titanium(III) oxychloride (TiOCl) (Pmmn) / revPBE (remark: it relaxed far from the starting structure) / unit cell dimension a: 3.294 Å / lattice constant b: 4.053 Å / lattice parameter c: 9.937 Å; vs observed: a = 3.38, b = 3.79, c = 8.03 Å (diffraction, on the paper's own axes)